DFT results

| compound | symmetry | case | method | remark | result | experiment |
|---|---|---|---|---|---|---|
| CuMoO4-III | - | Al_{Cu}, 1 in 4 | r²SCAN | not the ground state | lattice parameter a 4.624 angstrom; unit cell dimension b 4.872 angstrom; unit-cell parameter c 5.737 angstrom; mean distance between the dopant and its 4 nearest neighbours 1.897 angstrom; relative change in mean atomic volume -3.707 % | - |
| ordered Si0.5Sn0.5 | Pm | As_{Sn} (site 3 of 6), 1 in 12 | r²SCAN | - | lattice parameter a 7.333 angstrom; unit cell dimension b 4.226 angstrom; unit-cell parameter c 10.34 angstrom; mean distance between the dopant and its 4 nearest neighbours 2.622 angstrom; relative change in mean atomic volume -1.399 % | - |
| Heusler TiCu2Al | - | Sb_{Al}, 1 in 8 | PBEsol | - | lattice parameter a 5.990 angstrom; mean distance between the dopant and its 8 nearest neighbours 2.702 angstrom; relative change in mean atomic volume 1.680 % | - |
| VSn3S8 | R-3m | - | PBEsol | - | lattice parameter a 7.335 angstrom; unit-cell parameter c 17.09 angstrom | - |
| Cd3S2Te | Cm | Se_{S} (site 4 of 4), 1 in 12 | r²SCAN | - | lattice parameter a 16.01 angstrom; unit cell dimension b 4.335 angstrom; unit-cell parameter c 10.25 angstrom; mean distance between the dopant and its 4 nearest neighbours 2.663 angstrom; relative change in mean atomic volume 0.731 % | - |
| Ca2Ga2O5 | Ima2 | P_{Ga} (6-fold site), 1 in 8 | HSE06 | - | lattice parameter a 14.46 angstrom; unit cell dimension b 5.669 angstrom; unit-cell parameter c 5.460 angstrom; mean distance between the dopant and its 6 nearest neighbours 2.160 angstrom; relative change in mean atomic volume 2.686 % | - |
| MgIrO4 | Pnc2 | S_{O} (next to 2 Ir and 1 Mg), 1 in 16 | r²SCAN | - | lattice parameter a 5.255 angstrom; unit cell dimension b 4.422 angstrom; unit-cell parameter c 5.654 angstrom; mean distance between the dopant and its 3 nearest neighbours 2.050 angstrom; relative change in mean atomic volume 3.456 % | - |
| Ti3ZnC | R-3m | - | r²SCAN | - | lattice parameter a 5.865 angstrom; unit-cell parameter c 7.190 angstrom; crystallographic density Dx 5.140 g/cm3; mean nearest-neighbor separation 2.246 angstrom; mean separation ⟨d⟩ between carbon and its 6 closest neighbors 2.074 angstrom | - |
| LiAgPb2Cl6 | R3 | - | HSE06 | - | lattice parameter a 7.120 angstrom; unit-cell parameter c 18.64 angstrom | - |
| BaFeNiP2 | Imm2 | Eu substituting for Ba, 1 in 6 | PBEsol | - | lattice parameter a 3.758 angstrom; unit cell dimension b 3.757 angstrom; unit-cell parameter c 12.13 angstrom; mean distance between the dopant and its 22 nearest neighbours 3.526 angstrom; relative change in mean atomic volume -1.926 % | - |
| Y3Zn2Si4 | C2/m | - | r²SCAN | - | lattice parameter a 10.70 angstrom; unit cell dimension b 4.070 angstrom; unit-cell parameter c 8.050 angstrom | - |
| orthorhombic perovskite ZnGeO3 | - | Pb_{Ge}, 1 in 8 | HSE06 | - | lattice parameter a 5.127 angstrom; unit cell dimension b 7.426 angstrom; unit-cell parameter c 5.045 angstrom; mean distance between the dopant and its 6 nearest neighbours 2.105 angstrom; relative change in mean atomic volume 3.835 % | - |
| L12 TiIr3 | Pm-3m | Zr_{Ti}, 1 in 8 | r²SCAN | - | lattice parameter a 3.865 angstrom; mean distance between the dopant and its 12 nearest neighbours 2.777 angstrom; relative change in mean atomic volume 1.077 % | - |
| SrInAlTe4 | P4/nbm | - | HSE06 | - | lattice parameter a 8.405 angstrom; unit-cell parameter c 7.036 angstrom; crystallographic density Dx 4.943 g/cm3; mean nearest-neighbor separation 2.786 angstrom; min. internuclear distance 2.638 angstrom | - |
| fluorite-type PtSn2 | Fm-3m | Ta_{Pt}, 1 in 8 | r²SCAN | - | lattice parameter a 6.501 angstrom; mean distance between the dopant and its 8 nearest neighbours 2.836 angstrom; relative change in mean atomic volume 0.919 % | - |
| SrLa2AlO | P2/m | - | r²SCAN | - | lattice parameter a 5.064 angstrom; unit cell dimension b 5.081 angstrom; unit-cell parameter c 5.066 angstrom | - |
| Zr2RuGe2 | P4/mbm | - | r²SCAN | - | lattice parameter a 6.474 angstrom; unit-cell parameter c 4.168 angstrom | - |
| In2AlSb3 | Cm | Sn substituting for In, 1 in 10 | r²SCAN | - | lattice parameter a 7.887 angstrom; unit cell dimension b 13.69 angstrom; unit-cell parameter c 4.549 angstrom; mean distance between the dopant and its 4 nearest neighbours 2.894 angstrom; relative change in mean atomic volume 1.090 % | - |
| Mn2AuC | P63/mmc | - | r²SCAN | - | lattice parameter a 2.927 angstrom; unit-cell parameter c 13.12 angstrom | - |
| CaMgAu2 | P4/mmm | - | r²SCAN | - | lattice parameter a 3.438 angstrom; unit-cell parameter c 6.916 angstrom; crystallographic density Dx 9.311 g/cm3; mean nearest-neighbor separation 2.923 angstrom; min. internuclear distance 2.856 angstrom | - |
| BaO3 | Aea2 | P_{O} (5-fold site), 16.7% P | HSE06 | - | lattice parameter a 6.613 angstrom; unit cell dimension b 6.717 angstrom; unit-cell parameter c 6.792 angstrom; mean distance between the dopant and its 2 nearest neighbours 1.569 angstrom; relative change in mean atomic volume 10.96 % | - |
| CoSi4 | I4/mmm | Pd_{Co}, 1 in 5 | r²SCAN | - | lattice parameter a 3.802 angstrom; unit-cell parameter c 10.02 angstrom; mean distance between the dopant and its 8 nearest neighbours 2.449 angstrom; relative change in mean atomic volume 3.924 % | - |
| ZnInAlTe4 | I-4 | - | r²SCAN | - | lattice parameter a 6.197 angstrom; unit-cell parameter c 11.99 angstrom | - |
| Cd2GeAs4 | Pnma | Pb substituting for As (3-fold site), 1 in 16 | r²SCAN | - | lattice parameter a 7.247 angstrom; unit cell dimension b 7.564 angstrom; unit-cell parameter c 12.81 angstrom; mean distance between the dopant and its 3 nearest neighbours 2.730 angstrom; relative change in mean atomic volume 1.129 % | - |
| Zr2N2Se | P63/mmc | - | r²SCAN | - | lattice parameter a 3.654 angstrom; unit-cell parameter c 13.24 angstrom | a = 3.64, c = 13.164 Å |
| CuGaS2 | Fdd2 | - | r²SCAN | doubtful: the differences between the cells may be largely numerical noise or rounding | lattice parameter a 7.519 angstrom; unit cell dimension b 7.526 angstrom | - |
| Hg7STe6 | I-4m2 | substitutional vanadium impurity at the mercury site (site 4 of 4), 1 in 14 | r²SCAN | - | lattice parameter a 4.596 angstrom; unit-cell parameter c 44.74 angstrom; mean distance between the dopant and its 4 nearest neighbours 2.685 angstrom; relative change in mean atomic volume -0.850 % | - |
| bridgmanite (MgSiO3) | Pnma | - | HSE06 | - | lattice parameter a 4.923 angstrom; unit cell dimension b 6.888 angstrom; unit-cell parameter c 4.768 angstrom | a = 4.931, b = 6.899, c = 4.778 Å (diffraction, on the paper's own axes) |
| ordered HfS1.25Te0.75 | Pm | Sb_{Te} (site 3 of 3), 1 in 6 | rVV10 | - | lattice parameter a 6.560 angstrom; unit cell dimension b 3.732 angstrom; unit-cell parameter c 12.83 angstrom; mean distance between the dopant and its 3 nearest neighbours 2.992 angstrom; relative change in mean atomic volume -0.758 % | - |
| Tl2CO3 | C2/m | - | r²SCAN | - | lattice parameter a 12.55 angstrom; unit cell dimension b 5.407 angstrom; unit-cell parameter c 7.578 angstrom; crystallographic density Dx 7.153 g/cm3; mean nearest-neighbor separation 1.744 angstrom; β (conventional cell) 122.2 deg | density = 7.11 g/cm³ (monoclinic, 298 K) |
| In2Ga5Sb7 | I-4m2 | Hg_{Ga} (site 2 of 3), 1 in 10 | r²SCAN | - | lattice parameter a 4.418 angstrom; unit-cell parameter c 44.34 angstrom; mean distance between the dopant and its 4 nearest neighbours 2.786 angstrom; relative change in mean atomic volume 1.031 % | - |
| rhombohedral Al4C3 | - | Mn_{Al} (site 2 of 2), 1 in 16 | r²SCAN | - | lattice parameter a 3.346 angstrom; unit-cell parameter c 24.89 angstrom; mean distance between the dopant and its 4 nearest neighbours 2.159 angstrom; relative change in mean atomic volume 0.580 % | - |